formula & symmetry & case & expt. & method & result \\
\hline
rutile tin dioxide & - & nitrogen at the oxygen position (NO), site fraction 1/16 & - & PBEsol & cell length a 4.789 angstrom; c-axis lattice parameter 3.220 angstrom; average distance from the impurity site to the 3 nearest atoms 2.109 angstrom; relative variation of the volume per atom 1.075 % \\
monoclinic Mo1 Re1 S8 Ta2 & Cm, no. 8 & - & - & PBE+D3(BJ) & cell length a 12.04 angstrom; length of lattice vector b 3.221 angstrom; c-axis lattice parameter 11.12 angstrom; crystallographic density Dx 7.025 g cm⁻³; nearest-neighbor distance averaged over all atoms 2.412 angstrom; β angle of the conventional unit cell 98.98 ° \\
ZnSiCl6 & R-3 & - & - & PBE & cell length a 6.071 angstrom; c-axis lattice parameter 16.17 angstrom; crystallographic density Dx 2.955 g cm⁻³; nearest-neighbor distance averaged over all atoms 2.277 angstrom; minimum atomic pair distance r_min 2.243 angstrom \\
Zr3GeO8 & I-42m & - & a = 5.005, c = 10.452 Å (diffraction) & PBEsol & cell length a 4.994 angstrom; c-axis lattice parameter 10.41 angstrom; crystallographic density Dx 6.068 g cm⁻³; nearest-neighbor distance averaged over all atoms 1.948 angstrom; mean bond length at the Zr site for 4-fold coordination 2.081 angstrom \\
Li4BaSe2I2 & P4/mmm & - & - & PBE & cell length a 4.861 angstrom; c-axis lattice parameter 11.68 angstrom \\
trigonal S5 Se1 Sn3 & P3m1, no. 156 & tellurium at the sulfur position (TeS) (site 1 of 5), site fraction 1/20 & - & PBE+D3(BJ) & cell length a 3.715 angstrom; c-axis lattice parameter 17.77 angstrom; average distance from the impurity site to the 3 nearest atoms 2.865 angstrom; relative variation of the volume per atom 1.906 % \\
elpasolite cesium silver antimony chloride & - & - & a = 10.701 Å (powder X-ray diffraction) & PBEsol & cell length a 10.57 angstrom \\
cinnabar mercury telluride & - & - & HgTe (F-43m): density 8.079 g/cm³ (single crystal, 290 K) & PBEsol & cell length a 4.518 angstrom; c-axis lattice parameter 10.17 angstrom; crystallographic density Dx 9.095 g cm⁻³; nearest-neighbor distance averaged over all atoms 2.743 angstrom; minimum atomic pair distance r_min 2.743 angstrom \\
FeCoPdNi & Pmmm & - & - & PBEsol & cell length a 3.561 angstrom; length of lattice vector b 3.580 angstrom; c-axis lattice parameter 3.691 angstrom \\
triclinic ordered GaAlSe1.5S1.5 & P1, no. 1 & - & - & PBE & cell length a 6.703 angstrom; length of lattice vector b 6.721 angstrom; c-axis lattice parameter 7.280 angstrom \\
tetragonal B2 Mo3 & P4/mbm, no. 127 & - & a = 6, c = 3.1 Å (tetragonal), density 9 g/cm³ (tetragonal) & PBE & cell length a 6.027 angstrom; c-axis lattice parameter 3.162 angstrom; crystallographic density Dx 8.949 g cm⁻³; nearest-neighbor distance averaged over all atoms 2.201 angstrom; minimum atomic pair distance r_min 1.922 angstrom \\
monoclinic Bi3 Sb1 Te6 & Cm, no. 8 & lead at the bismuth position (PbBi) (site 1 of 3), site fraction 1/9 & - & PBE+D3(BJ) & cell length a 7.466 angstrom; length of lattice vector b 4.371 angstrom; c-axis lattice parameter 20.36 angstrom; average distance from the impurity site to the 6 nearest atoms 3.198 angstrom; relative variation of the volume per atom -0.353 % \\
rock-salt lead telluride & Fm-3m, no. 225 & - & a = 6.452 Å (300 K), density 8242 kg/m³ (cubic, 300 K) & rev-vdW-DF2 & cell length a 6.515 angstrom; crystallographic density Dx 8.040 g cm⁻³; nearest-neighbor distance averaged over all atoms 3.258 angstrom; mean bond length at the Te site for 6-fold coordination 3.258 angstrom \\
monoclinic Se5 Te1 & C2, no. 5 & antimony at the selenium position (SbSe) (site 3 of 3), Sb doping level: 20% & - & PBE+D3(BJ) & cell length a 6.775 angstrom; length of lattice vector b 3.909 angstrom; c-axis lattice parameter 11.42 angstrom; average distance from the impurity site to the 2 nearest atoms 2.812 angstrom; relative variation of the volume per atom -1.274 % \\
Zr2TiSnN4Cl4 & Fmm2 & Sb substituting for Zr, 1 in 6 & - & PBE+D3(BJ) & cell length a 6.992 angstrom; length of lattice vector b 8.116 angstrom; c-axis lattice parameter 16.16 angstrom; average distance from the impurity site to the 4 nearest atoms 2.122 angstrom; relative variation of the volume per atom 0.626 % \\
tetragonal ordered SrSe0.5S0.5 & P4/nmm, no. 129 & - & - & PBE & cell length a 4.376 angstrom; c-axis lattice parameter 24.71 angstrom \\
hexagonal Cr1 Mo3 N4 & P-6m2, no. 187 & - & - & PBEsol & cell length a 2.790 angstrom; c-axis lattice parameter 11.07 angstrom \\
C14 HfAl2 & - & zirconium at the hafnium position (ZrHf), site fraction 1/12 & - & PBEsol & cell length a 5.213 angstrom; c-axis lattice parameter 8.645 angstrom; average distance from the impurity site to the 16 nearest atoms 3.108 angstrom; relative variation of the volume per atom 0.206 % \\
hexagonal Mo1 N3 Nb2 & P-6m2, no. 187 & tantalum at the niobium position (TaNb), site fraction 1/8 & - & PBEsol & cell length a 2.911 angstrom; c-axis lattice parameter 8.503 angstrom; average distance from the impurity site to the 6 nearest atoms 2.200 angstrom; relative variation of the volume per atom 0.040 % \\
trigonal ordered Ga0.5Al0.5P & P3m1, no. 156 & tin at the aluminum position (SnAl), site fraction 1/9 & - & PBEsol & cell length a 3.881 angstrom; c-axis lattice parameter 6.307 angstrom; average distance from the impurity site to the 4 nearest atoms 2.527 angstrom; relative variation of the volume per atom 1.321 % \\
WC-type niobium nitride & P-6m2, no. 187 & - & a = 2.95 Å (WC type, Nb-rich limit of homogeneity range); NbN (B1 (NaCl), Fm-3m): density 8.43 g/cm³ & PBE & cell length a 2.961 angstrom; c-axis lattice parameter 2.882 angstrom; crystallographic density Dx 8.111 g cm⁻³; nearest-neighbor distance averaged over all atoms 2.236 angstrom; minimum atomic pair distance r_min 2.236 angstrom \\
orthorhombic lithium metagermanate & Cmc21, no. 36 & - & a = 9.634, b = 5.481, c = 4.843 Å (diffraction, on the paper's own axes), density 3.5 g/cm³ (single crystal, 293 K, ultrasonic velocity) & PBEsol & cell length a 9.612 angstrom; length of lattice vector b 5.464 angstrom; c-axis lattice parameter 4.855 angstrom; crystallographic density Dx 3.504 g cm⁻³; nearest-neighbor distance averaged over all atoms 1.809 angstrom; mean bond length at the Ge site for 4-fold coordination 1.777 angstrom \\
tetragonal Ag1 Al3 & P4/mmm, no. 123 & (001) biaxial strain, ε∥ = -1% & - & PBE & cell length a 2.860 angstrom; c-axis lattice parameter 8.067 angstrom \\
rhombohedral C3 Hf1 Nb1 W2 & R3m, no. 160 & zirconium at the niobium position (ZrNb), site fraction 1/4 & - & PBE & cell length a 3.154 angstrom; c-axis lattice parameter 30.41 angstrom; average distance from the impurity site to the 3 nearest atoms 2.273 angstrom; relative variation of the volume per atom 1.064 % \\